## CsZnAlTe$_3$ (P222$_1$, orthorhombic)
HSE06+D3 results
theoretical minimum direct energy gap: 2.42 eV
theoretical E$_g$ (with SOC): 2.20 eV
volumetric mass density: 5.21 g/cm³
E$_{hull}$ (compound itself excluded from the hull): 53 meV atom⁻¹

## CaMnO$_2$ (R-3m, rhombohedral)
HSE06 results
theoretical minimum direct energy gap: 4.18 eV

## Hg$_2$Be$_2$AuAlTe$_6$ (C2, monoclinic)
HSE06 results
theoretical minimum direct energy gap: 1.50 eV

## AsO2 (Pna21)
HSE06 results
theoretical minimum direct energy gap: 3.58 eV
theoretical E$_g$ (with SOC): 3.56 eV

## beryllium carbonate (BeCO$_3$) (P4$_1$22, tetragonal)
HSE06 results
theoretical minimum direct energy gap: 8.26 eV

## Sr$_2$OF$_2$ (P-3m1, trigonal)
HSE06 results
theoretical minimum direct energy gap: 5.88 eV
theoretical E$_g$ (with SOC): 5.85 eV

## ZnInAsTe (Pmn2$_1$, orthorhombic)
HSE06 results
theoretical minimum direct energy gap: 1.24 eV

## yttrium(III) selenide (Y$_2$Se$_3$) (Ia-3, cubic)
HSE06 results
theoretical minimum direct energy gap: 2.66 eV
theoretical E$_g$ (with SOC): 2.55 eV

## GeSi$_3$O$_8$ (P3$_2$21, trigonal)
HSE06 results
theoretical minimum direct energy gap: 7.03 eV
theoretical E$_g$ (with SOC): 6.97 eV

## GaNa2ScSe4 (P2/m)
HSE06 results
theoretical minimum direct energy gap: 2.09 eV
theoretical E$_g$ (with SOC): 2.06 eV
volumetric mass density: 4.16 g/cm³
E$_{hull}$ (compound itself excluded from the hull): 41 meV atom⁻¹

## Cs2MgAuAs (P63/mmc)
HSE06 results
theoretical minimum direct energy gap: 1.20 eV
theoretical E$_g$ (with SOC): 1.09 eV

## La3ScO6 (R-3)
HSE06 results
theoretical minimum direct energy gap: 5.63 eV
volumetric mass density: 5.64 g/cm³
E$_{hull}$ (compound itself excluded from the hull): 32 meV atom⁻¹

## CuHgBe2GaTe5 (C2221)
HSE06 results
theoretical minimum direct energy gap: 1.63 eV
theoretical E$_g$ (with SOC): 1.38 eV

## Ag2HgSiTeSe3 (Cm)
HSE06 results
theoretical minimum direct energy gap: 0.86 eV
theoretical E$_g$ (with SOC): 0.79 eV

## ilmenite sodium antimonate
HSE06 results
theoretical minimum direct energy gap: 4.56 eV
theoretical E$_g$ (with SOC): 4.40 eV
expt.: band gap = 3.6 eV (ilmenite)

## In$_2$P$_3$N$_7$ (P-42$_1$m, tetragonal)
HSE06 results
theoretical minimum direct energy gap: 3.43 eV
theoretical E$_g$ (with SOC): 2.92 eV

## Cs2Sb2TeSe3 (P-1)
HSE06 results
theoretical minimum direct energy gap: 2.01 eV
theoretical E$_g$ (with SOC): 1.91 eV

## RbCeSnSe$_4$ (P4/nbm, tetragonal)
HSE06 results
theoretical minimum direct energy gap: 2.07 eV
theoretical E$_g$ (with SOC): 2.00 eV

## Cu3AsS4 (P-43m)
HSE06 results
theoretical minimum direct energy gap: 0.60 eV
theoretical E$_g$ (with SOC): 0.12 eV
volumetric mass density: 4.43 g/cm³
E$_{hull}$ (compound itself excluded from the hull): 29 meV atom⁻¹
expt.: Cu3AsS4 (Pmn21): smallest direct gap = 1.44 eV (optical and photocurrent spectra), band gap = 1.28 eV (powder, diffuse reflectance absorption edge); Cu3AsS4 (enargite, Pmn21): density = 4.45 g/cm³

## BeCoAlO$_4$ (P4$_1$22, tetragonal)
HSE06 results
theoretical minimum direct energy gap: 4.61 eV

## Co$_3$AsO$_8$ (C2/m, monoclinic)
r²SCAN+U results
theoretical minimum direct energy gap: 1.53 eV

## Hg$_2$Mo$_3$I$_7$Cl (P-1, triclinic)
HSE06 results
theoretical minimum direct energy gap: 2.28 eV

## MgSeO$_4$·3H$_2$O (P2$_1$3, cubic)
HSE06 results
theoretical minimum direct energy gap: 6.19 eV

## AgFeCl3 (R-3)
r²SCAN results
theoretical minimum direct energy gap: 1.09 eV